Computed values

| formula | symmetry | case | theory | calculated direct band gap [eV] | measured |
|---|---|---|---|---|---|
| α-caesium perrhenate | No. 141 | (001) surface plane, d_slab = 14.7 Å | DFT (PBEsol) | 4.292 | - |
| lithium aluminum diselenide (LiAlSe₂) | No. 122 | (110) surface plane, d_slab = 10.3 Å | HSEsol | 3.603 | bulk LiAlSe2 (Pna21): band gap 3.6 eV (powder, optical band gap) |
| Ag₂SiAs₂ | No. 122 | - | sX-LDA | 0.521 | - |
| Sr₂TeBr₂ | No. 166 | ultrathin sheet, thickness 1 layer | rVV10 | 3.092 | - |
| Sr2SnS3 | C2/c | (001) surface, 4.0 Å film | r²SCAN+rVV10 | 1.040 | - |
| Ga₃AlAs₃Sb | No. 160 | (112̄0) surface plane, d_slab = 6.1 Å | hybrid DFT (HSE06) | 0.911 | - |
| distrontium divanadate (Sr₂V₂O₇) | No. 12 | (110) surface plane, d_slab = 5.9 Å | LDA+U | 3.475 | bulk Sr2V2O7 (P-1): band gap 2.97 eV (powder, UV-visible absorption edge) |
| NaBi₂NbO₆ | No. 14 | (010) surface plane, d_slab = 6.0 Å | hybrid DFT (HSE06) | 4.178 | - |
| Ge₂Si₃ | No. 15 | (100) surface plane, hydrogen-terminated film, 8.7 Å thick | N12-SX | 2.673 | - |
| GeHfO₃ | No. 160 | - | sX-LDA | 4.377 | - |
| Ga₂Al₃As₅ | No. 8 | (010) surface plane, d_slab = 4.0 Å | HSE03 | 2.474 | - |
| GaAlB₂P₄ | No. 8 | (010) surface plane, d_slab = 8.7 Å | optB88-vdW | 1.030 | - |